At the PBE level, Sm4Co2Cd3P6 in Cmcm shows a cell volume per atom of 21 A^3/atom.

At the PBEsol level, Ti2Si3C5 in P3m1, trigonal (at 10 GPa) (remark: doubtful) shows a relative permittivity ε_r (electronic contribution, averaged over directions) of 11.79 and a directionally averaged long-wavelength refractive index of 3.434.

At the GFN1-xTB (tight binding) level, Sn2Si3Ge5 in R3m shows a cell volume per atom of 25 A^3/atom.

At the GFN1-xTB (tight binding) level, InAlP2 in P-4m2, tetragonal (-0.5% [110] uniaxial strain) shows a lowest ω_opt(Γ) (< 0 if imaginary) of 66.94 cm⁻¹.

According to PBEsol, Zr3Ti4N7 in C2/m, monoclinic (+1.6% [001] uniaxial strain) has an a of 10.20 Å, a lattice constant b of 3.079 Å, a lattice parameter c of 9.434 Å, a mass density of 6.341 g/cm^3, an average distance from each atom to its closest neighbor of 2.143 Å and a minimum first-shell coordination distance d_min of N of 2.107 Å.

According to MACE-MPA-0 (machine-learned potential), Fe2CoNi in I4/mmm, tetragonal has a lowest ω_opt(Γ) (< 0 if imaginary) of 142.6 cm⁻¹.

At the PET-OMAD-S (machine-learned potential) level, B13Si2 in R-3m shows a Voigt–Reuss–Hill shear modulus of 90.85 GPa, a Young's modulus (Voigt–Reuss–Hill average) of 224.2 GPa, an elastic modulus C11 of 348.3 GPa, an elastic modulus C12 of 149.8 GPa, an elastic modulus C13 of 10.49 GPa and an elastic modulus C33 of 273.1 GPa.

At the r2SCAN level, cubic strontium titanate in Pm-3m, cubic (+2% [001] uniaxial strain) shows a cell volume per atom of 12 A^3/atom. In the lab, unstrained SrTiO3 (Pm-3m) shows a volume of 11.91 Å³/atom (diffraction).